Q: What does PET-OMat-S (machine-learned potential) give for 4H-SiC (P63mc) (+3% biaxial strain in the (0001) plane)?
A: The strain energy is 31.54 meV atom⁻¹ and the average in-plane stress (σxx + σyy)/2 (tensile > 0) is 14.99 GPa.

Task: estimate the DFT (PBE) result for Cu5Zn8 (I-43m, cubic) (-0.5% (001) biaxial strain).
Answer: cell volume per atom 13.4 Å³/atom
As measured, unstrained Cu5Zn8 (I-43m) has a volume of 13.46 Å³/atom (diffraction).

Q: What does r2SCAN meta-GGA give for AgCu2Sn (R-3m, rhombohedral) (4.5 GPa)?
A: The cell volume per atom is 15.2 Å³/atom.

Task: estimate the DFT (PBEsol) result for ZrSi2N4 (R3m).
Answer: cell volume per atom 10.3 Å³/atom

Task: estimate the DFT (PBE) result for Ba2NaO6Re (Fm-3m, cubic).
Answer: enthalpy of formation -2.30 eV/atom

Q: What does GW (G₀W₀@PBE) give for alpha-quartz-type beryllium fluoride (under biaxial strain of +1.5% in the (0001) plane, other dimensions fixed)?
A: The theoretical lowest direct bandgap is 13.10 eV.

Task: estimate the MACE-MPA-0 (machine-learned potential) result for ordered AlP0.25As0.75 (Pc, monoclinic) (remark: without LO-TO splitting).
Answer: highest optical phonon frequency at Γ 388 cm^-1

Task: estimate the PBE+U result for CrO8Se2Tl (C2/m, monoclinic).
Answer: largest single-site spin moment (m_max) 2.920 μ_B

Q: What does PET-OMAD-S (machine-learned potential) give for MgGaAlO4 (Imma) (+3% biaxial strain in the (001) plane, other dimensions held)?
A: The strain energy is 20.48 meV atom⁻¹ and the average in-plane stress (σxx + σyy)/2 (tensile > 0) is 10.19 GPa.

Q: What does DFT (PBEsol) give for ErNbO4 (I-4m2) (+3% biaxial strain in the (001) plane)?
A: The a-axis lattice constant is 4.113 Å, the lattice constant c is 10.44 Å, the calculated density is 6.096 g/cm^3, the mean distance to the closest neighbouring atom is 2.020 Å, the shortest bond length from O to its first coordination sphere is 1.938 Å and the longest O bond length in the first coordination shell is 2.163 Å.

Task: estimate the r2SCAN meta-GGA result for YScInN3 (P3m1) (-3% uniaxial strain along [0001]).
Answer: harmonic mean of the directional hole effective masses 0.615 m_e

Task: estimate the DFT-LDA result for ClO2W (P4/mmm, tetragonal) (under biaxial strain of +1.6% in the (001) plane, other dimensions fixed).
Answer: mean distance to the closest neighbouring atom 2.023 Å

Task: estimate the DFT (PBE) result for ordered KTa0.5Nb0.5O3 (Pmm2, orthorhombic).
Answer: lowest optical phonon frequency at Γ (imaginary shown as negative) -143.4 cm^-1, mean clamped-ion dielectric constant 5.404 and directionally averaged long-wavelength refractive index 2.325
Experimentally, KTa0.5Nb0.5O3 (alloy) has a refractive index of 2.275 (film, at 488 nm).

Task: estimate the DFT (PBE) result for Al2Ga2Ni7 (P-6m2, hexagonal).
Answer: enthalpy of formation -0.37 eV/atom

Task: estimate the HSE06 hybrid DFT result for Al3AsP5Sb3 (P3m1, trigonal).
Answer: theoretical bandgap 0.00 eV

Task: estimate the PW91 result for Pb4GeSe3Te2 (Cm).
Answer: harmonic mean of the directional hole effective masses 0.209 m_e